B1 CdO, uniaxial [001] strain of +2.25%, laterally clamped by PET-OMAD-S (machine-learned potential) (remark: without LO-TO splitting) → highest Γ-point phonon frequency 263 cm⁻¹; vs lab value: unstrained CdO (rocksalt, Fm-3m): highest zone-centre phonon = 262 cm⁻¹ (infrared measurements)
ordered Cd$_{0.25}$Hg$_{0.75}$S (space group P-43m), in the MgHg$_3$S$_4$ lattice by GGA-PBEsol → theoretical E$_{gap}$ 0.00 eV
AgCu$_7$ (space group R-3m) by mBEEF (remark: doubtful: it includes the strain energy of another functional's geometry) → ΔH$_f$ 0.06 eV atom⁻¹
NaLi$_2$Rh$_3$S$_6$ (space group R-3), +1.6% uniaxial strain parallel to [0001] by HSE06 hybrid DFT (remark: doubtful: the k-points may have missed a band edge, or a crossing of bands) → theoretical minimum vertical band gap 2.189 eV
B20 MnSi (space group P213), +0.5% uniaxial strain along [001] by MACE-MPA-0 (machine-learned potential) → total energy per atom referenced to zero strain 0.278 meV atom⁻¹, axial stress under uniaxial loading (tensile positive) 1.510 GPa
Mo16AgAu (space group C2/m), +0.8% uniaxial strain along [100] by EAM (force field) → atomic volume 15.9 Å³/atom
BaGaGeF (space group P4/nmm) by SG4 → ΔH$_f$ -1.69 eV atom⁻¹
LaAg$_2$BiO$_2$Se$_2$ (space group P4mm) by PBE0 → theoretical E$_{gap}$ 1.80 eV
BaCF (space group C2/m) by HSE06 hybrid DFT (remark: doubtful: it includes the strain energy of another functional's geometry) → ΔH$_f$ -2.04 eV atom⁻¹
LiSb3O8 (space group P21/c) by GGA-PBEsol (remark: without LO-TO splitting) → highest Γ-point phonon frequency 781 cm⁻¹
In$_5$C$_3$P (space group P6$_3$mc) by HSE06 hybrid DFT → electronic DOS in a window of about ±0.4 eV centered on the Fermi energy 0.037 states/eV per atom
CuBS$_2$ (space group P2$_1$), uniaxial [001] strain of +1.5%, laterally clamped by HSE06 hybrid DFT → theoretical E$_{gap}$ 2.28 eV; vs lab value: unstrained CuBS2 (I-42d): band gap = 3.61 eV (powder, UV-Vis diffuse reflectance)
Mn$_2$Fe$_3$Co$_3$ (space group R-3m) by PET-OMat-S (machine-learned potential) → atomic volume 10.4 Å³/atom
C$_4$H$_3$BrN$_2$ (space group P2$_1$/c), 1 GPa by HSE06+D3(BJ) → m$_e$* 4.83 m0
ZrAgAl (space group P-62m) by PET-OMAD-S (machine-learned potential) → lowest zone-centre optic mode frequency (negative when imaginary) 101.3 cm⁻¹
NiSeO3 (space group Pnma), -4.5% biaxial strain in the (001) plane, other dimensions held by r²SCAN+rVV10 (remark: not the ground state) → largest local spin magnetic moment μ$_{spin}$ 1.688 μB; vs lab value: unstrained NiSeO3 (perovskite, Pnma): ordered moment = 2.11 μB (for Ni, 2.3 K, neutron powder diffraction)
FeIr6Cu (space group P4/mmm) by rVV10 → electronic DOS in a window of about ±0.2 eV centered on the Fermi energy 1.403 states/eV per atom, spin polarization P close to the Fermi level 17.82 %, largest local spin magnetic moment μ$_{spin}$ 2.495 μB
Rb6H4ClF (space group C2/m) by GGA-PBEsol → m$_e$* 0.50 m0
FeZn$_6$ (space group Fm-3m), (111) plane strained biaxially by +3% by EV93 → magnetization M 0.19 μ_B/atom
CoAu$_2$In (space group Pmmm) by HSE06 hybrid DFT (remark: doubtful: it includes the strain energy of another functional's geometry) → ΔH$_f$ -0.06 eV atom⁻¹
MoSe$_2$ (space group P2$_1$/m) by r²SCAN+D3(BJ) (remark: doubtful: the average over energy may be far from the value at the Fermi level itself, and can even change the other way) → electronic DOS in a window of about ±0.2 eV centered on the Fermi energy 0.180 states/eV per atom
C4H4O2 (space group P21) by r²SCAN+D3(BJ) → theoretical minimum vertical band gap 3.921 eV
Al7N5As2 (space group R3m) by r2SCAN meta-GGA → theoretical E$_{gap}$ 0.00 eV
Pt$_3$Se$_4$ (space group R-3m) by r²SCAN+rVV10 → atomic volume 20.1 Å³/atom